calcite-type InBO3: calculated and measured properties

Bulk modulus. In the lab it is 158 GPa (synchrotron powder XRD in a diamond anvil cell at room temperature). Calculations give 176 GPa with AFQMC on the volume (with the RPA's size correction), 149.1 GPa with PET-OMat-S (machine-learned potential), 179 GPa with r2SCAN+rVV10, 174 GPa with HSE06, 177.9 GPa with LDA, 161.2 GPa with PET-OMAD-S (machine-learned potential), 165.9 GPa with PBEsol, 174 GPa with r2SCAN and 149.2 GPa with PBE.

Lattice constant c. Experiment gives 15.456 Å (calcite type), 15.45 Å (calcite type (NaNO3 structure), hexagonal cell), 15.438 Å (296 K, diffraction) and 15.49 Å (G0_1 (calcite type)). Calculations give 15.74 Å with PBE, 15.51 Å with r2SCAN and 15.45 Å with PBEsol.